Simulation summary

Within r²SCAN, a neutral Ti vacancy (site 2 of 3) in Ti5Hf2C2N5 in C2/m (42-atom cell, from the pure elements) (remark: doubtful) is found to have a formation energy of 3.93 eV. ZrCu2S3 in C2/m, No. 12 was studied in WC, where its effective mass of electrons equals 1.07 mₑ. Within r2SCAN+rVV10, the C_i× defect in Co3ZrSi2 in P6/mmm, No. 191 (supercell size: 36 atoms) is found to have an electronic density of states near the Fermi level (within about 0.4 eV) of 0.509 states/eV per atom. a Cu7Rh3(110) slab in C2/m, No. 12 (3.5-Å-thick slab) was studied in PBEsol, where its γ_surf equals 2.20 J m⁻². Within HSE06, a RuNbZrC(11-20) slab in P-6m2, No. 187 (6.2-Å-thick slab) is found to have a calculated energy gap of 0.00 eV. The (110) surface of Hg2InSe in C2/m (3.9 Å film) was studied in HISS, where its E_vac − E_CBM equals 3.77 eV. Within SevenNet-l3i5 (machine-learned potential), Ga2In3P5 in Cm, No. 8 is found to have a cell volume per atom of 24.2 Å^3/atom. Within MACE-MPA-0 (machine-learned potential), the Te_S defect (next to 2 Cu and 2 Ge) in copper germanium sulphide in Imm2, No. 44 (substitution level 1/15) is found to have a substitution energy of 0.64 eV. Within PBEsol, Cu substituting for V in Ta2VO6 in P42/mnm (1 in 4) (remark: not the ground state) is found to have a total spin moment per cell of 8 Bohr magnetons and a max. atomic spin moment m_s of 1.862 Bohr magnetons. Within optB88-vdW, Nb5SeO in Cmmm, No. 65 (remark: doubtful: it includes the strain energy of another functional's geometry) is found to have an E_form of -0.72 eV atom⁻¹. Within SOGGA, a copper indium disulfide(100) slab in Pnma, No. 62 (19.2-Å-thick slab) is found to have an E_vac − E_CBM of 5.01 eV. Measurements on CuInS2 (chalcopyrite, I-42d) find an electron affinity of 4.04 eV. O substituting for N in VTi3C3N in R3m (1 in 4) was studied in HSE06, where its electronic density of states near the Fermi level (within about 0.4 eV) equals 0.264 states/eV per atom. Within DD-RSH-CAM, K2TiWN4 in I-4 is found to have a calculated largest E_g near the Fermi energy of 3.535 eV and a calculated gap between the highest occupied and lowest unoccupied levels of 3.535 eV. ZnSr2LaBa in Cmcm, No. 63 was studied in SevenNet-l3i5 (machine-learned potential), where its cell volume per atom equals 43.3 Å^3/atom. The (100) surface of MgInAl in P4/nmm (6.2 Å film) was studied in HSE06 (remark: doubtful), where its E_vac − E_F equals 3.92 eV. Within HSE06, Zn8S3Te5 in Pm is found to have a calculated largest E_g near the Fermi energy of 1.462 eV and a calculated gap between the highest occupied and lowest unoccupied levels of 1.462 eV. In6K3Cs in I4mm, No. 107 was studied in r²SCAN (remark: doubtful: it includes the strain energy of another functional's geometry), where its E_form equals -0.27 eV atom⁻¹. Cu3Au2Pt in C2/m, No. 12 was studied in r²SCAN, where its unit-cell edge length a equals 3.990 angstrom, its lattice constant b equals 11.98 angstrom and its lattice parameter c equals 7.090 angstrom. Ni2FeMn3 in P4/mmm, No. 123 was studied in PET-OMat-S (machine-learned potential), where its E_form equals 0.01 eV atom⁻¹. Within PBEsol, Ti4Mn3Ir in Pmmm is found to have a calculated density of 8.627 g cm⁻³, a mean distance to the closest neighbouring atom of 2.534 angstrom, a unit-cell edge length a of 2.969 angstrom, a lattice constant b of 4.258 angstrom, a lattice parameter c of 8.350 angstrom and an average distance between Ti and its 8 nearest neighbours of 2.579 angstrom. Within HSE06, Al substituting for Ge in chalcopyrite CdGeAs2 in I-42d (1 in 10) is found to have a calculated largest E_g near the Fermi energy of 0.600 eV and a calculated gap between the highest occupied and lowest unoccupied levels of 0.000 eV. Experiment gives undoped CdGeAs2 (I-42d) a band gap of 0.57 eV. Within r²SCAN, the Mg_Ge defect (site 1 of 2) in germanium disulphide in Fdd2, No. 43 (substitution level 1/12) is found to have a total spin moment per cell of 2 Bohr magnetons and a max. atomic spin moment m_s of 0.329 Bohr magnetons. a GaCd2AgSe4(010) slab in Cm, No. 8 (6.3-Å-thick slab) was studied in HSE06, where its mean distance to the closest neighbouring atom equals 2.479 angstrom, its extent of the slab's atomic coordinates along the surface normal equals 4.843 angstrom and its minimum distance between any two atoms equals 2.323 angstrom. Within HISS, the V_Sc× defect in Cu6ScO8 in Fm-3m, No. 225 (supercell size: 60 atoms) is found to have an electronic density of states near the Fermi level (within about 0.4 eV) of 0.344 states/eV per atom.